First-principles data

* orthorhombic Sc₂HfRh (Cmcm): DFT-r2SCAN interband ε2 at 3 eV 11, interband ε2 at 5 eV 8.1
* hexagonal tungstic oxide (WO₃) (P6₃/mcm): DFT-r2SCAN hole eff. mass (ab plane) 2.5 m0, m*h,∥c 1.4 m0
* orthorhombic TbGa (Cmcm): DFT-r2SCAN cell volume per atom 24.0 Å³ per atom [experiment: volume 24.13 Å³/atom (diffraction)]
* Ni14IrGa (Amm2): DFT-r2SCAN electric field gradient Vzz at Ga -5.31 ×10²¹ V/m², EFG asymmetry parameter η at the Ga site 0.13, Ga quadrupolar coupling constant CQ (absolute value) 21.9 MHz, highest nuclear quadrupole resonance frequency of gallium 11.0 MHz